{"compound": "BiSb3S3Te3", "system": "isolated sheet", "method": "DFT (PBEsol)", "lattice parameter a [angstrom]": 4.091, "lattice parameter b [angstrom]": 7.069, "height difference Δz between the highest and lowest atoms [angstrom]": 7.428}
{"compound": "Ti-Mo compound TiMo4", "space_group": "R-3m", "method": "r2SCAN meta-GGA", "lattice parameter a [angstrom]": 4.444, "lattice parameter c [angstrom]": 13.70, "calculated density [g/cm³]": 9.179, "mean NN distance [angstrom]": 2.699, "smallest interatomic separation [angstrom]": 2.685}
{"compound": "Pd-Au-In compound PdAu5In2", "space_group": "Pbam", "system": "zinc-on-indium substitution (ZnIn), 6.25% Zn", "method": "r2SCAN meta-GGA", "lattice parameter a [angstrom]": 6.061, "lattice parameter b [angstrom]": 12.02, "lattice parameter c [angstrom]": 3.925, "⟨dNN⟩ (dopant site, 12-fold coordination) [angstrom]": 2.885, "relative variation of the volume per atom [%]": -0.488}
{"compound": "La-Ru-In compound La3RuIn", "space_group": "R3c", "system": "lead-on-indium substitution (PbIn), 1 in 6", "method": "r2SCAN meta-GGA", "lattice parameter a [angstrom]": 8.205, "lattice parameter c [angstrom]": 15.72, "average distance from the dopant site to its nearest neighbor [angstrom]": 3.188, "relative variation of the volume per atom [%]": 0.238}
{"compound": "Eu2OI2", "space_group": "Ibam", "method": "DFT (PBEsol)", "lattice parameter a [angstrom]": 7.309, "lattice parameter b [angstrom]": 12.52, "lattice parameter c [angstrom]": 6.253, "measured": "a = 7.428, b = 13.071, c = 6.489 Å (single crystal, single-crystal diffraction, on the paper's own axes)"}
{"compound": "magnesium zinc oxide MgZn3O4", "space_group": "Cc", "method": "r2SCAN meta-GGA", "lattice parameter a [angstrom]": 6.483, "lattice parameter b [angstrom]": 11.23, "lattice parameter c [angstrom]": 6.110}
{"compound": "tungsten molybdenum chromium nitride WMo2CrN4", "space_group": "P3m1", "system": "titanium-on-chromium substitution (TiCr) (site 2 of 2), 25% Ti", "method": "r2SCAN meta-GGA", "lattice parameter a [angstrom]": 2.821, "lattice parameter c [angstrom]": 22.40, "⟨dNN⟩ (dopant site, 6-fold coordination) [angstrom]": 2.141, "relative variation of the volume per atom [%]": 0.942}
{"compound": "HfMoPt4Si6", "space_group": "Pm", "system": "Al substituting for Si (next to 2 Hf, 2 Mo and 2 Pt), 1 in 12", "method": "r2SCAN meta-GGA", "lattice parameter a [angstrom]": 5.534, "lattice parameter b [angstrom]": 3.564, "lattice parameter c [angstrom]": 9.408, "⟨dNN⟩ (dopant site, 6-fold coordination) [angstrom]": 2.615, "relative variation of the volume per atom [%]": 0.730}
{"compound": "InAl3P3Sb", "space_group": "R3m", "system": "silicon-on-aluminum substitution (SiAl) (next to 4 P), 1 in 12", "method": "r2SCAN meta-GGA", "lattice parameter a [angstrom]": 4.071, "lattice parameter c [angstrom]": 39.75, "⟨dNN⟩ (dopant site, 4-fold coordination) [angstrom]": 2.373, "relative variation of the volume per atom [%]": -0.411}
{"compound": "Al2B2Sb3As", "space_group": "Cm", "method": "r2SCAN+rVV10", "lattice parameter a [angstrom]": 6.765, "lattice parameter b [angstrom]": 3.909, "lattice parameter c [angstrom]": 13.31, "calculated density [g/cm³]": 4.866, "mean NN distance [angstrom]": 2.318, "average distance from Al to its 4 nearest neighbors [angstrom]": 2.533}
{"compound": "Ga5AlN5P", "space_group": "Cm", "system": "carbon-on-nitrogen substitution (CN) (site 4 of 5), 10% C", "method": "r2SCAN meta-GGA", "lattice parameter a [angstrom]": 12.32, "lattice parameter b [angstrom]": 3.203, "lattice parameter c [angstrom]": 7.898, "⟨dNN⟩ (dopant site, 4-fold coordination) [angstrom]": 1.968, "relative variation of the volume per atom [%]": 0.507}
{"compound": "KBa2SbO", "space_group": "C2/m", "method": "HSE06 hybrid DFT", "lattice parameter a [angstrom]": 5.396, "lattice parameter c [angstrom]": 5.275, "calculated density [g/cm³]": 4.882, "mean NN distance [angstrom]": 2.889, "average distance from Sb to its 12 nearest neighbors [angstrom]": 3.787}
{"compound": "magnesium cadmium selenide MgCd4Se5", "space_group": "I-4", "method": "r2SCAN meta-GGA", "lattice parameter a [angstrom]": 9.635, "lattice parameter c [angstrom]": 6.096}
{"compound": "Cd2Zn3SSe4", "space_group": "C2", "method": "HSE06 hybrid DFT", "lattice parameter a [angstrom]": 12.99, "lattice parameter b [angstrom]": 5.833, "lattice parameter c [angstrom]": 9.153, "calculated density [g/cm³]": 5.184, "mean NN distance [angstrom]": 2.454, "angle between the a and c axes of the conventional cell [°]": 134.7}
{"compound": "titanium platinum telluride TiPtTe4", "space_group": "P-3m1", "system": "bismuth-on-tellurium substitution (BiTe) (next to 3 Ti), 1 in 16", "method": "r2SCAN+D3(BJ)", "lattice parameter a [angstrom]": 3.935, "lattice parameter c [angstrom]": 11.83, "⟨dNN⟩ (dopant site, 3-fold coordination) [angstrom]": 2.889, "relative variation of the volume per atom [%]": -0.185}
{"compound": "barium copper antimonide Ba3Cu4Sb4", "space_group": "P-1", "method": "DFT (PBEsol)", "lattice parameter a [angstrom]": 4.543, "lattice parameter b [angstrom]": 4.739, "lattice parameter c [angstrom]": 13.47}
{"compound": "Mo2C", "space_group": "P-31m", "system": "Au substituting for Mo, 1 in 18", "method": "r2SCAN meta-GGA", "lattice parameter a [angstrom]": 5.217, "lattice parameter c [angstrom]": 4.791, "⟨dNN⟩ (dopant site, 3-fold coordination) [angstrom]": 2.265, "relative variation of the volume per atom [%]": 1.079}
{"compound": "platinum tin phosphide Pt5SnP", "space_group": "P4/mmm", "system": "iridium-on-platinum substitution (IrPt) (11-fold site), 1 in 20", "method": "r2SCAN meta-GGA", "lattice parameter a [angstrom]": 3.957, "lattice parameter c [angstrom]": 7.077, "⟨dNN⟩ (dopant site, 2-fold coordination) [angstrom]": 2.353, "relative variation of the volume per atom [%]": -0.383}
{"compound": "W-Ir-Co compound W2Ir3Co3", "space_group": "Amm2", "system": "platinum-on-iridium substitution (PtIr) (site 1 of 2), 1 in 12", "method": "r2SCAN meta-GGA", "lattice parameter a [angstrom]": 4.293, "lattice parameter b [angstrom]": 5.391, "lattice parameter c [angstrom]": 9.170, "⟨dNN⟩ (dopant site, 12-fold coordination) [angstrom]": 2.679, "relative variation of the volume per atom [%]": 0.354}
{"compound": "AuAlClBr3", "system": "selenium-on-bromine substitution (SeBr) (site 2 of 3) in a sheet, 1 in 18", "method": "r2SCAN meta-GGA", "lattice parameter a [angstrom]": 6.407, "lattice parameter b [angstrom]": 6.831, "height difference Δz between the highest and lowest atoms [angstrom]": 4.032, "⟨dNN⟩ (dopant site, 2-fold coordination) [angstrom]": 2.374, "areal strain based on area per atom [%]": -1.453}
{"compound": "La-Pd-Ga-Al compound La2Pd4GaAl3", "space_group": "C222", "method": "r2SCAN meta-GGA", "lattice parameter a [angstrom]": 6.051, "lattice parameter b [angstrom]": 6.578, "lattice parameter c [angstrom]": 9.895}
{"compound": "dhcp aluminium", "method": "r2SCAN meta-GGA", "lattice parameter a [angstrom]": 2.818, "lattice parameter c [angstrom]": 9.262}
{"compound": "Ru-Rh-Co compound RuRh2Co2", "space_group": "P3m1", "system": "gold-on-cobalt substitution (AuCo) (next to 9 Co and 3 Rh), 25% Au", "method": "DFT (PBEsol)", "lattice parameter a [angstrom]": 2.668, "lattice parameter c [angstrom]": 21.18, "⟨dNN⟩ (dopant site, 12-fold coordination) [angstrom]": 2.734, "relative variation of the volume per atom [%]": 5.279}
{"compound": "MgNiP2O7", "space_group": "C2", "system": "sulfur-on-oxygen substitution (SO) (site 1 of 4), 1 in 21", "method": "r2SCAN meta-GGA", "lattice parameter a [angstrom]": 6.652, "lattice parameter b [angstrom]": 8.228, "lattice parameter c [angstrom]": 4.531, "⟨dNN⟩ (dopant site, 2-fold coordination) [angstrom]": 2.050, "relative variation of the volume per atom [%]": 3.707}
{"compound": "V3Ru2", "space_group": "P4/mmm", "method": "r2SCAN meta-GGA", "lattice parameter a [angstrom]": 2.975, "lattice parameter c [angstrom]": 14.98, "calculated density [g/cm³]": 8.897, "mean NN distance [angstrom]": 2.563, "smallest interatomic separation [angstrom]": 2.546}
{"compound": "barium fluorotitanate (BaTiF6)", "space_group": "Fm-3m", "method": "r2SCAN meta-GGA", "lattice parameter a [angstrom]": 8.930, "calculated density [g/cm³]": 2.791, "mean NN distance [angstrom]": 1.966, "average distance from Ba to its 6 nearest neighbors [angstrom]": 2.587}
{"compound": "titanium vanadium oxide Ti2VO6", "space_group": "P42/mnm", "method": "DFT (PBEsol)", "lattice parameter a [angstrom]": 4.574, "lattice parameter c [angstrom]": 8.696}
{"compound": "SrRh4P3", "space_group": "P4/mmm", "system": "S substituting for P (4-fold site), 1 in 12", "method": "r2SCAN meta-GGA", "lattice parameter a [angstrom]": 3.916, "lattice parameter c [angstrom]": 8.704, "⟨dNN⟩ (dopant site, 4-fold coordination) [angstrom]": 2.381, "relative variation of the volume per atom [%]": 0.270}
{"compound": "Ba3SSe2", "space_group": "C2/c", "method": "r2SCAN meta-GGA", "lattice parameter a [angstrom]": 8.053, "lattice parameter b [angstrom]": 13.95, "lattice parameter c [angstrom]": 8.047}
{"compound": "InMn2GaO6", "space_group": "R3", "system": "Si substituting for Ga, 1 in 4", "method": "r2SCAN meta-GGA", "lattice parameter a [angstrom]": 5.110, "lattice parameter c [angstrom]": 14.04, "⟨dNN⟩ (dopant site, 6-fold coordination) [angstrom]": 1.819, "relative variation of the volume per atom [%]": -0.521}
{"compound": "W4STe7", "space_group": "Pm", "system": "selenium-on-tellurium substitution (SeTe) (site 6 of 7), 1 in 14", "method": "r2SCAN+rVV10", "lattice parameter a [angstrom]": 6.014, "lattice parameter b [angstrom]": 3.473, "lattice parameter c [angstrom]": 14.09, "⟨dNN⟩ (dopant site, 3-fold coordination) [angstrom]": 2.549, "relative variation of the volume per atom [%]": -1.184}
{"compound": "antimony oxysulfide (Sb2OS2)", "space_group": "Cmc21", "method": "DFT (PBEsol)", "lattice parameter a [angstrom]": 3.807, "lattice parameter b [angstrom]": 15.39, "lattice parameter c [angstrom]": 7.067, "calculated density [g/cm³]": 5.191, "mean NN distance [angstrom]": 2.341, "smallest interatomic separation [angstrom]": 2.123, "measured": "Sb2OS2 (kermesite, P-1): density 4.6 g/cm³"}